DFT results

We ran PET-MAD-S 1.6 (machine-learned potential) on Ca2Pd3AuSi4 (C222, orthorhombic) and found that its shear modulus (Hill average) is 42.72 GPa, its Young's modulus (Hill average) is 112.5 GPa, its highest zone-centre vibration of the computed cell is 389.8 cm⁻¹, its energy of mixing from CaPd2Si2 and CaAu2Si2 in the I4/mmm structure is -7.694 meV/atom, its Poisson's ratio (Hill average) is 0.316 and its longitudinal speed of sound in a polycrystal is 4.889 km/s. When RhCo2 (P-6m2, hexagonal) is calculated with MACE-MPA-0 (machine-learned potential), the shear modulus (Hill average) is 107.1 GPa, the Young's modulus (Hill average) is 276.4 GPa, the elastic constant C11 is 387.5 GPa, the elastic constant C12 is 154.1 GPa, the elastic constant C13 is 123.2 GPa and the elastic constant C33 is 400.0 GPa. We ran EAM (force field) on AgAu (P4/mmm, tetragonal) and found that its shear modulus (Hill average) is 34.50 GPa, its Young's modulus (Hill average) is 95.49 GPa, its highest zone-centre vibration of the computed cell is 168.3 cm⁻¹, its energy of mixing from Ag and Au in the Fm-3m structure is 1.003 meV/atom, its Poisson's ratio (Hill average) is 0.384 and its longitudinal speed of sound in a polycrystal is 3.481 km/s. Experimentally, GaAs (F-43m) has a shear modulus of 48.7 GPa, a Young's modulus of 116 GPa, a C11 of 118.8 GPa (single crystal, 298 K, adiabatic), a C12 of 53.5 GPa (zincblende), a C44 of 59.52 GPa (zincblende, single crystal, 298 K, adiabatic) and a Poisson's ratio of 0.25. When zincblende gallium(III) arsenide (F-43m, cubic) is calculated with DFT-PBE, the shear modulus (Hill average) is 40.30 GPa, the Young's modulus (Hill average) is 99.11 GPa, the elastic constant C11 is 99.15 GPa, the elastic constant C12 is 42.07 GPa, the elastic constant C44 is 50.78 GPa and the Poisson's ratio (Hill average) is 0.230. In experiments on InSb (F-43m), the shear modulus is 24.2 GPa (zincblende, isotropic polycrystal average), the Young's modulus is 61.9 GPa (zincblende, isotropic polycrystal average), the C11 is 66.69 GPa (single crystal, 300 K), the C12 is 36.45 GPa (zincblende), the C44 is 30.1 GPa (zincblende) and the Poisson's ratio is 0.27 (sphalerite). We ran PET-OMAD-S+D3(BJ) (machine-learned potential) on indium(III) antimonide-I and found that its shear modulus (Hill average) is 20.67 GPa, its Young's modulus (Hill average) is 52.32 GPa, its elastic constant C11 is 55.21 GPa, its elastic constant C12 is 28.22 GPa, its elastic constant C44 is 27.50 GPa and its Poisson's ratio (Hill average) is 0.266. We ran Stillinger-Weber (force field) on Cd3ZnTe3Se (R3m) and found that its shear modulus (Hill average) is 22.15 GPa, its Young's modulus (Hill average) is 57.56 GPa, its highest zone-centre vibration of the computed cell is 278.2 cm⁻¹, its energy of mixing from Cd3ZnTe4 and Cd3ZnSe4 in the P-43m structure is 10.15 meV/atom, its Poisson's ratio (Hill average) is 0.299 and its longitudinal speed of sound in a polycrystal is 3.649 km/s. We ran PET-OMat-S+D3(BJ) (machine-learned potential) on ordered GaTe0.5Se0.5 (P-3m1, trigonal) and found that its shear modulus (Hill average) is 17.14 GPa, its Young's modulus (Hill average) is 42.71 GPa, its elastic constant C11 is 78.67 GPa, its elastic constant C12 is 21.39 GPa, its elastic constant C13 is 8.70 GPa and its elastic constant C33 is 37.57 GPa. When Ni2Pt4Si3 (Amm2, orthorhombic) is calculated with MACE-MPA-0 (machine-learned potential), the shear modulus (Hill average) is 35.84 GPa, the Young's modulus (Hill average) is 100.5 GPa, the highest zone-centre vibration of the computed cell is 413.9 cm⁻¹, the Poisson's ratio (Hill average) is 0.403, the longitudinal speed of sound in a polycrystal is 4.119 km/s and the transverse speed of sound in a polycrystal is 1.661 km/s. We ran PET-OMat-S (machine-learned potential) on CsZnBr3 (P63/mmc, hexagonal) and found that its shear modulus (Hill average) is 3.92 GPa, its Young's modulus (Hill average) is 10.57 GPa, its elastic constant C11 is 18.56 GPa, its elastic constant C12 is 7.62 GPa, its elastic constant C13 is 4.22 GPa and its elastic constant C33 is 36.88 GPa. When Ta2NbCo8Al (C2/m) is calculated with MACE-MPA-0 (machine-learned potential), the shear modulus (Hill average) is 85.69 GPa, the Young's modulus (Hill average) is 228.8 GPa, the highest zone-centre vibration of the computed cell is 408.3 cm⁻¹, the energy of mixing from Ta3Co8Al and Nb3Co8Al in the C2/m structure is -4.500 meV/atom, the Poisson's ratio (Hill average) is 0.335 and the longitudinal speed of sound in a polycrystal is 5.699 km/s. When AlBSbAs (Pm, monoclinic) is calculated with MACE-MPA-0 (machine-learned potential), the shear modulus (Hill average) is 28.66 GPa, the Young's modulus (Hill average) is 76.23 GPa, the highest zone-centre vibration of the computed cell is 451.6 cm⁻¹, the energy of mixing from B2SbAs and Al2SbAs in the R3m structure is 144.2 meV/atom, the Poisson's ratio (Hill average) is 0.330 and the Vickers hardness (empirical estimate) is 4.327 GPa. We ran SevenNet-0 (machine-learned potential) on Ga4YInAl4N10 (Pm, monoclinic) and found that its shear modulus (Hill average) is 78.76 GPa, its Young's modulus (Hill average) is 208.7 GPa, its highest zone-centre vibration of the computed cell is 705.6 cm⁻¹, its energy of mixing from Ga2InAl2N5 and Ga2YAl2N5 in the R3m structure is -13.74 meV/atom, its Poisson's ratio (Hill average) is 0.325 and its longitudinal speed of sound in a polycrystal is 7.076 km/s. We ran SevenNet-0 (machine-learned potential) on Na6I5Cl (C2/m, monoclinic) and found that its shear modulus (Hill average) is 7.28 GPa, its Young's modulus (Hill average) is 18.85 GPa, its highest zone-centre vibration of the computed cell is 154.9 cm⁻¹, its energy of mixing from NaCl and NaI in the Fm-3m structure is 14.63 meV/atom, its Poisson's ratio (Hill average) is 0.294 and its longitudinal speed of sound in a polycrystal is 2.692 km/s. When Cd3HgSeTe3 (R3m, rhombohedral) is calculated with PET-MAD-S 1.6 (machine-learned potential), the shear modulus (Hill average) is 12.43 GPa, the Young's modulus (Hill average) is 33.79 GPa, the elastic constant C11 is 60.73 GPa, the elastic constant C12 is 31.55 GPa, the elastic constant C13 is 27.03 GPa and the elastic constant C33 is 67.00 GPa. When BiAsSb2S6 (Cm, monoclinic) is calculated with PET-OMat-S+D3(BJ) (machine-learned potential), the shear modulus (Hill average) is 11.55 GPa, the Young's modulus (Hill average) is 29.89 GPa, the highest zone-centre vibration of the computed cell is 335.6 cm⁻¹, the energy of mixing from BiSbS3 and AsSbS3 in the C2/m structure is 4.786 meV/atom and the Poisson's ratio (Hill average) is 0.294. We ran DFT-PBEsol on Sr6SiGeO2 (Imm2, orthorhombic) and found that its shear modulus (Hill average) is 17.84 GPa and its Young's modulus (Hill average) is 47.88 GPa. When ScGaAlInO6 (R3, rhombohedral) is calculated with DFT (LDA), the shear modulus (Hill average) is 96.23 GPa, the Young's modulus (Hill average) is 251.0 GPa, the elastic constant C11 is 371.1 GPa, the elastic constant C12 is 174.8 GPa, the elastic constant C13 is 135.7 GPa and the elastic constant C33 is 306.2 GPa. When ordered Sn0.25Si0.25Ge0.5 (P-4m2, tetragonal) is calculated with DFT-r2SCAN, the shear modulus (Hill average) is 46.85 GPa, the Young's modulus (Hill average) is 114.0 GPa, the Poisson's ratio (Hill average) is 0.217, the longitudinal speed of sound in a polycrystal is 5.146 km/s, the transverse speed of sound in a polycrystal is 3.094 km/s and the elastic Debye temperature is 349.5 K. We ran DFT-PBEsol on Sc2ZnS4 thiospinel and found that its shear modulus (Hill average) is 33.64 GPa, its Young's modulus (Hill average) is 88.88 GPa, its elastic constant C11 is 116.4 GPa, its elastic constant C12 is 65.96 GPa and its elastic constant C44 is 40.81 GPa. Measurements on Ge (Fd-3m) find a shear modulus of 54.8 GPa, a Young's modulus of 133 GPa (polycrystal, 298 K), a C11 of 124 GPa (diamond, 298 K, ultrasound), a C12 of 48.26 GPa (diamond, single crystal, 298 K, adiabatic), a C44 of 66.7 GPa (diamond, 298 K) and a Poisson's ratio of 0.278 (close to -s12/s11, cube-axis value). We ran GFN1-xTB (tight binding) on diamond-cubic germanium and found that its shear modulus (Hill average) is 32.60 GPa, its Young's modulus (Hill average) is 84.57 GPa, its elastic constant C11 is 103.9 GPa, its elastic constant C12 is 52.39 GPa, its elastic constant C44 is 38.17 GPa and its Poisson's ratio (Hill average) is 0.297. In the lab, BAs (F-43m) shows a shear modulus of 128 GPa (zincblende, single crystal, averaged), a Young's modulus of 388 GPa (cubic, single crystal), a C11 of 285 GPa (zinc blende, single crystal, surface acoustic waves and picosecond ultrasonics), a C12 of 76 GPa (single crystal, 295 K, picosecond interferometry), a C44 of 173 GPa (single crystal, 295 K, picosecond interferometry) and a Poisson's ratio of 0.22 (cubic). We ran DFT-PBE on cubic boron monoarsenide and found that its shear modulus (Hill average) is 124.9 GPa, its Young's modulus (Hill average) is 284.8 GPa, its elastic constant C11 is 266.3 GPa, its elastic constant C12 is 64.73 GPa, its elastic constant C44 is 144.1 GPa and its Poisson's ratio (Hill average) is 0.140. When CoCu (P-6m2, hexagonal) is calculated with MEAM (force field), the shear modulus (Hill average) is 63.60 GPa, the Young's modulus (Hill average) is 172.3 GPa, the elastic constant C11 is 297.4 GPa, the elastic constant C12 is 152.3 GPa, the elastic constant C13 is 146.6 GPa and the elastic constant C33 is 287.8 GPa. In experiments on AlAs (F-43m), the shear modulus is 42.4 GPa and the Young's modulus is 116 GPa. In experiments on AlAs (zincblende, F-43m), the Poisson's ratio is 0.26. When rock-salt AlAs (Fm-3m) is calculated with GFN1-xTB (tight binding), the shear modulus (Hill average) is 32.45 GPa, the Young's modulus (Hill average) is 87.08 GPa, the elastic constant C11 is 200.4 GPa, the elastic constant C12 is 37.42 GPa, the elastic constant C44 is 15.54 GPa and the Poisson's ratio (Hill average) is 0.342. When CsRbZrF6 (P3m1, trigonal) is calculated with PET-MAD-S 1.6 (machine-learned potential), the shear modulus (Hill average) is 13.40 GPa, the Young's modulus (Hill average) is 34.59 GPa, the highest zone-centre vibration of the computed cell is 561.1 cm⁻¹, the energy of mixing from Cs2ZrF6 and Rb2ZrF6 in the P-3m1 structure is 6.797 meV/atom, the Poisson's ratio (Hill average) is 0.291 and the longitudinal speed of sound in a polycrystal is 3.276 km/s.